With HSE06, we obtain for WNb (Fd-3m, #227) (remark: doubtful: it includes the strain energy of another functional's geometry) an E_form of -0.06 eV atom⁻¹.

With rMS-RPBEl, we obtain for trigonal lithium niobate (at 3 GPa) a calculated minimum direct band gap of 3.997 eV. In experiments on LiNbO3 (R3c) at ambient pressure, the smallest direct gap is 3.9 eV (single crystal, 298 K, direct transition).

Calculations on cesium hexafluoroosmate(V) (CsOsF₆) (R-3m, #166) (+3.6% shear strain between [1-100] and [11-20]) with LDA yield a largest single-site spin moment (m_max) of 2.018 μ_B, an elastic strain energy of 1.012 meV atom⁻¹ and a τ_shear of 0.540 GPa.

With HSE06, we obtain for MgGe₂S₂Se (Immm, #71) a calculated bandgap energy of 1.06 eV.

With r²SCAN, we obtain for Cu₂CoCaO₄ (P4/mmm, #123) (remark: doubtful) a B_0 of 109 GPa.

Calculations on Ni₃Sb (Pm-3m, #221) with r²SCAN yield an E_form of -0.09 eV atom⁻¹. In the lab, Ni3Sb (δ, Pmmn) shows a formation enthalpy of -75.3 kJ/mol.

With r²SCAN, we obtain for Mo₂BaK₂O₈ (R-3m, #166) (-1% uniaxial strain along [1-100]) a mean atomic volume of 17.0 Å^3/atom.

With r²SCAN, we obtain for Ti3In (I4/mmm) a mean atomic volume of 18.0 Å^3/atom.

With r²SCAN, we obtain for SnCo₄Y (Cmmm, #65) a density of states within about 0.4 eV of the Fermi energy of 0.775 states/eV per atom, a spin polarization around the Fermi energy of -43.33 %, a highest phonon frequency at q = 0 for the cell used in the calculation of 295.4 1/cm and a largest single-site spin moment (m_max) of 1.931 μ_B.

Calculations on cubic rhenium trioxide with PBEsol yield a mean atomic volume of 13.1 Å^3/atom. Measurements on it find a volume of 13.02 Å³/atom (diffraction).

With PBEsol, we obtain for Al₂Ga₂In₃As₇ (R3m, #160) (on the lattice of In3Ga2Al2Sb7) a lowest zone-center optical phonon frequency (negative if imaginary) of 28.22 1/cm.

With AK13, we obtain for AgNaCdSiS4 (I-4) a directional harmonic mean hole mass ⟨1/m_h*⟩⁻¹ of 1.978 m_0.

Calculations on Na2CdZn3AlGaSe8 (P1) with PBEsol yield a mean atomic volume of 25.2 Å^3/atom.

With HSE06, we obtain for 3R delafossite CuYO₂ (+1.5% shear strain between [11-20] and [1-100]) a calculated bandgap energy of 3.92 eV. In experiments on unstrained CuYO2 (phase not stated), the optical gap is 3.5 eV.

With PET-OMat-S (machine-learned potential), we obtain for Pt4Mg3In5 (P-43m) (remark: without LO-TO splitting) a highest-frequency Γ mode without LO–TO splitting of 218 1/cm.

With PET-OMat-S (machine-learned potential), we obtain for Ni2STe (P-4m2) an E_form of -0.26 eV atom⁻¹.